According to r2SCAN, Sc2In2As3F3 (space group C2, monoclinic) has a density of 4.549 g/cm³, a mean distance to the nearest neighbour of 2.311 Å, a lattice constant a of 11.80 Å, a lattice constant b of 6.056 Å, a lattice constant c of 7.063 Å and a β of the conventional cell of 119.6 °. At the RS-DDH level, Ca3GeO5 (space group P-43m, cubic) shows a theoretical band gap of 5.0 eV. At the r2SCAN level, TaW3Mo4Ru4Pt4 (space group Immm, orthorhombic) shows a lattice constant a of 7.824 Å, a lattice constant b of 7.829 Å, a lattice constant c of 7.830 Å, a density of 15.93 g/cm³, a mean distance to the nearest neighbour of 2.737 Å and a shortest distance from W to its first shell of neighbours of 2.718 Å. At the r2SCAN+D3(BJ) level, FeN3O3Br (space group P63mc, hexagonal) (at 2 GPa) shows a volume of 15 Å³/atom. According to PET-OMat-S (machine-learned potential), NiMo2Si2 (space group C2/m, monoclinic) (+2% uniaxial strain along [001]) has an energy relative to the unstrained cell of -0.473 meV/atom and a uniaxial stress, positive in tension of 1.044 GPa. According to revPBE0, Cs2PbZn2S4 (space group C2/m, monoclinic) (+1.6% biaxial strain in the (001) plane, other dimensions held) has a theoretical smallest direct gap of 3.344 eV and a median energy of the optical transitions of 7.003 eV. According to HSE06, ordered Ba0.25Sr0.75Se0.25Te0.75 (space group Amm2, orthorhombic) (+2% biaxial strain in the (010) plane) has a theoretical band gap of 2.5 eV. According to PBEsol, WAlO4 (space group Immm, orthorhombic) has a volume of 10 Å³/atom. As measured, WAlO4 (C2/m) has a volume of 9.78 Å³/atom (diffraction). According to MACE-MPA-0 (machine-learned potential), NbO2 (space group I41/amd, tetragonal) (-3% biaxial strain in the (001) plane) (remark: doubtful: it relaxed to a cell whose proportions differ from the given one's by over 8%) has an energy relative to the unstrained cell of 38.90 meV/atom and a mean in-plane stress, positive in tension of -16.76 GPa. At the PET-OMAD-S (machine-learned potential) level, Sr4CaCu (space group P4/mmm, tetragonal) shows a shear modulus (Hill average) of 9.12 GPa, a Young's modulus (Hill average) of 23.06 GPa, an elastic constant C11 of 39.28 GPa, an elastic constant C12 of 2.30 GPa, an elastic constant C13 of 9.19 GPa and an elastic constant C33 of 27.45 GPa. At the r2SCAN+rVV10 level, Ba3Cu (space group Cmmm) shows a volume of 52 Å³/atom. According to HSE06, KZnSbBr2Cl4 (space group C2, monoclinic) has an energy of formation of -1.2 eV/atom. At the PBEsol level, Ca2ZrO4 (space group I4/mmm, tetragonal) shows an energy of formation of -3.1 eV/atom. At the HSE06+D3(BJ) level, C2MgN2Se2 (space group P21/c, monoclinic) shows a theoretical band gap of 4.0 eV. At the HSE06 level, C14H24N2NiO15P4 (space group C2/c, monoclinic) (-1% biaxial strain in the (001) plane) shows a net moment of 0.0 μB/atom. According to PET-MAD-S 1.6 (machine-learned potential), ScPd6Si2 (space group P-62m, hexagonal) has a lowest optical phonon at the zone centre (negative if imaginary) of 22.28 cm⁻¹.